First-principles data

1. BiCuGaI (space group P63mc): PBE density 6.184 g/cm³, mean distance to the nearest neighbour 2.606 Å, lattice constant a 5.018 Å, lattice constant c 11.55 Å, mean distance from the Cu site to its 4 nearest neighbours 2.722 Å
2. MnCoNi2 (space group Pmm2), -1.5% biaxial strain in the (001) plane: PBEsol volume 10.4 Å³/atom
3. B2GeO6Pb (space group R-3), biaxially strained by -1.5% in the (0001) plane: HSE06@PBE computed band gap 5.29 eV
4. LaMnCrGe2 (space group I-4m2): LDA (remark: not the ground state) net moment 0.56 μB/atom
5. MoN2Nb (space group P-3m1): SevenNet-l3i5 (machine-learned potential) bulk modulus 246 GPa
6. B5InN6 (space group Cm): r2SCAN volume 7.9 Å³/atom
7. AlPO4 (aluminium phosphate) (space group P-421m): HSE06@PBE computed smallest direct gap 5.795 eV
8. Li2AuAgSn2 (space group P-6m2), -1% biaxial strain in the (0001) plane: LDA strain normal to the (0001) plane 0.382 %
9. NiPd (space group P-6m2): LDA computed band gap 0.00 eV
10. ThB6 (space group Pm-3m): r2SCAN volume 9.9 Å³/atom; vs lab value: volume = 9.94 Å³/atom (diffraction)
11. WC-type tungsten mononitride, +1.2% uniaxial deformation along [1-100]: PBE lattice constant a 2.892 Å, lattice constant c 2.903 Å, density 15.73 g/cm³, mean distance to the nearest neighbour 2.205 Å, shortest distance from N to its first shell of neighbours 2.205 Å, longest distance from N to its first shell of neighbours 2.215 Å; vs lab value: unstrained WN (hexagonal, P-6m2): density = 15940 kg/m³, or 15.94 g/cm³; unstrained WN (simple hexagonal, P-6m2): a = 2.893, c = 2.826 Å (298 K)
12. MoO9W2 (space group Cmmm), -0.75% uniaxial deformation along [010]: PBE computed band gap 0.28 eV
13. NaCl-type titanium monoboride: PBE density of states within about 0.2 eV of the Fermi level 0.594 states/eV per atom, mean Fermi velocity 5.808 10⁵ m/s
14. Pb4S2SeTe (space group Pm), biaxially strained by +1.5% in the (100) plane: rev-vdW-DF2 computed band gap 0.25 eV
15. Ba3CoGe5O14 (space group P321): PBE+U energy of formation -2.45 eV/atom
16. tetragonal zirconium dioxide: PBEsol volume 11.1 Å³/atom; vs lab value: volume = 11.13 Å³/atom (diffraction)
17. SnO2 (tin dioxide) (space group Cc): PBE mean electron mass 0.50 m_e; vs lab value: SnO2 (P42/mnm): electron mass = 0.3 m_e (density-of-states)
18. AlP (aluminum phosphide), 2D slab: r2SCAN (remark: without LO-TO splitting) top optical phonon 540 cm-1
19. FeNaO7P2 (space group P21): PBE+U energy of formation -2.52 eV/atom
20. ordered Sn0.25Si0.25Ge0.5 (space group R3m): PBE volume 26.0 Å³/atom
21. DyCo2As2 (space group P3221): PBE energy of formation -0.60 eV/atom
22. WZ aluminum arsenide: PBE (remark: without LO-TO splitting) top optical phonon 349 cm-1; vs lab value: AlAs (zinc blende, F-43m): highest zone-centre phonon = 363 cm⁻¹ (Raman)
23. Ca3I3P (space group Pm-3m): PET-MAD-S 1.6 (machine-learned potential) bulk modulus 33 GPa
24. 4H-barium manganite, biaxially strained by +3% in the (11-20) plane: PBEsol (remark: not the ground state) net moment 0.60 μB/atom
25. MoSi6W2 (space group C222): HSE06 computed smallest direct gap 1.033 eV
26. rock salt lead selenide (space group Fm-3m): PBEsol volume 28.4 Å³/atom; vs lab value: volume = 28.45 Å³/atom (120 K, diffraction)
27. WO3 (tungsten(VI) oxide) (space group Pm-3m), +0.8% uniaxial deformation along [001]: PBEsol volume 13.9 Å³/atom; vs lab value: unstrained WO3 (P21/c): volume = 13.22 Å³/atom (diffraction)
28. cubic STO (space group Pm-3m), -4.5% uniaxial deformation along [111]: rigid-ion Morse (force field) energy relative to the unstrained cell 24.32 meV/atom, uniaxial stress, positive in tension -14.41 GPa
29. Mo3TaW2 (space group Pm), +1.5% uniaxial deformation along [100]: PBEsol volume 15.9 Å³/atom
30. H2SSn2 (space group C2/m): rev-vdW-DF2 (remark: without LO-TO splitting) top optical phonon 1244 cm-1
31. Cd2S7SeZn6 (space group P3m1), biaxially strained by +1.6% in the (0001) plane: PBEsol energy relative to the unstrained cell 3.605 meV/atom
32. IrO8RuTi2 (space group Cmm2), -3% uniaxial deformation along [010]: revTPSS density of states within about 0.4 eV of the Fermi level 0.382 states/eV per atom, spin polarisation near the Fermi level 2.05 %, largest spin moment on one atom 0.654 μB